Computed values

Within PBE+U, the rubidium potassium vanadium oxide Rb₂K₄V₂O₇ (Pc) is found to have a total magnetic moment per atom of 0.00 μB/atom.
Within DFT (PBE), the tantalum titanium vanadium carbide Ta₂TiVC₄ (Pmmm) (+0.8% (010) biaxial strain) is found to have a calculated bandgap of 0.00 eV.
Cd2STe (P3m1) was studied in PET-OMAD-S (machine-learned potential), where its Voigt–Reuss–Hill shear modulus equals 11.95 GPa, its Hill-averaged Young's modulus equals 33.08 GPa, its C11 equals 65.65 GPa, its C12 equals 39.42 GPa, its C13 equals 34.32 GPa and its C33 equals 79.68 GPa.
the sodium titanium tin oxide Na₈Ti₃SnO₁₂ (C2) was studied in DFT (PBEsol), where its cell length a equals 5.368 Å, its unit-cell parameter b equals 9.306 Å, its lattice parameter c equals 10.96 Å, its ρ equals 3.930 g/cm3, its mean distance to the closest neighbouring atom equals 2.083 Å and its conventional unit cell angle β equals 99.81 deg.
Within r2SCAN meta-GGA, LaLi₂In intermetallic (Fm3̄m) (under an applied pressure of 0.5 GPa) is found to have a volume per atom of 22.3 Å^3/atom.
Within PBE+D4, cubic perovskite LaAlO₃ (+1% (111) biaxial strain) is found to have a volume per atom of 11.0 Å^3/atom. Experimentally, unstrained LaAlO3 (Pm-3m) has a volume of 11.08 Å³/atom (diffraction).
Within DFT (PBE), the lanthanum yttrium niobium oxide LaYNb₂O₈ (C2) (shear strain of +2.25% between the [100] and [010] directions) (remark: doubtful) is found to have an orientationally averaged effective hole mass (harmonic average) of 1.771 m_e.
Within EAM (force field), Mo₂Ni intermetallic (Fm3̄m) (remark: doubtful: the cell is unstable against strain in DFT) is found to have an aggregate compressional wave velocity VP of 4.921 km/s, a polycrystalline transverse sound velocity of 2.119 km/s and a Debye temperature ΘD from the average sound velocity of 276.4 K.
Within DFT-LDA, the manganese platinum telluride Mn₃PtTe₄ (C2/m) (spins antiparallel between neighbouring (010) planes) is found to have a calculated bandgap of 0.00 eV.
PbZrO₂I₂ (P4mm) was studied in DFT (PBE), where its calculated direct gap Eg,dir equals 2.055 eV.
Ta2WRu (P4/mmm) (+3% uniaxial strain along [110], other dimensions held) was studied in PET-OMat-S (machine-learned potential), where its lowest optical phonon frequency at Γ (imaginary shown as negative) equals 91.62 cm⁻¹.
Within DFT (PBE), a free-standing 2D crystal of ScSbSe₂Te (remark: doubtful) is found to have an electron affinity χ of 4.28 eV.
Hg4PbSiP4 (Amm2) was studied in DFT (PBE) (remark: doubtful: it includes the strain energy of another functional's geometry), where its heat of formation equals 0.20 eV per atom.
the lead calcium tin oxide PbCaSn₂O₆ (P4/mmm) was studied in HSE06@PBE, where its calculated direct gap Eg,dir equals 3.901 eV.
Within DFT (PBE), Cd₄Mg₂SeS₅ (P3m1) is found to have an electron band mass of 0.16 m_e.
HgZnS2 (P63mc) was studied in PBE+D3(BJ), where its electron band mass equals 0.07 m_e.
AlCoNi intermetallic (I4mm) was studied in DFT (PBEsol), where its heat of formation equals -0.31 eV per atom.
Within PBE+U, the vanadium fluoride VF₂ (P4₂/mnm) (-1% (001) biaxial strain) (remark: without LO-TO splitting) is found to have a highest-frequency Γ mode without LO–TO splitting of 485 cm⁻¹.
Within DFT (PBE), GeSi₅C₆ (P3m1) (-3% (0001) biaxial strain) is found to have a calculated direct gap Eg,dir of 3.042 eV.
Within PBE+U, Cu2Cr3O7 (P21/m) is found to have a cell length a of 7.404 Å, a unit-cell parameter b of 3.877 Å, a lattice parameter c of 9.299 Å and a conventional unit cell angle β of 97.60 deg.
the tungsten hafnium oxide WHfO₄ (Cmmm) was studied in DFT (PBE), where its heat of formation equals -2.45 eV per atom.
Within DFT (PBEsol), the lanthanum ruthenium gallium oxide La₂RuGaO₆ (P4/mmm) is found to have a ρ of 7.641 g/cm3, a mean distance to the closest neighbouring atom of 2.098 Å, a cell length a of 3.885 Å, a lattice parameter c of 7.843 Å and a mean bond length between the Ru site and its 6 nearest neighbours of 1.960 Å.
Within HSE06@PBE, Cs₆OCl₄ (R3̄c) is found to have a calculated direct gap Eg,dir of 3.677 eV.
Zn₂Sn₂P₃As (C2) (+1% (010) biaxial strain) was studied in DFT (PBEsol), where its maximum distance from P to its first-shell neighbors equals 2.535 Å and its (010) out-of-plane strain equals -1.038 %.